In3GaP3As (Pmm2) / MS0 / computed VBM–CBM gap: 0.82 eV
NaCl-type MgSe, uniaxially strained by +1.2% along [001] / DD-r2SCANH / computed VBM–CBM gap: 3.29 eV [experimental value: unstrained MgSe (zinc blende, F-43m): band gap 4.05 eV (300 K)]
ScIn₂N₃ (scandium indium nitride) (Imm2) / LDA / computed VBM–CBM gap: 1.06 eV
CdPb₃Sn₂Te₆ (cadmium lead tin telluride) (Pm), under 3 GPa pressure / PBEsol+D3(BJ) / computed VBM–CBM gap: 0.00 eV
2H-WSe₂ / mBEEF / computed VBM–CBM gap: 1.25 eV [experimental value: band gap 1.2 eV (n-type)]
Hg₂STe (P3m1), lattice fixed to that of Cd₂STe / HSE06 / computed VBM–CBM gap: 0.00 eV
SnGe9 (R3m) / LAK / computed VBM–CBM gap: 0.00 eV [experimental value: Ge0.9Sn0.1 (alloy, Fd-3m): smallest direct gap 0.53 eV (film, 59 nm, 82 K, photovoltage spectroscopy)]
CoN (cobalt nitride) (F4̄3m), under 9 GPa pressure / WC / computed VBM–CBM gap: 0.00 eV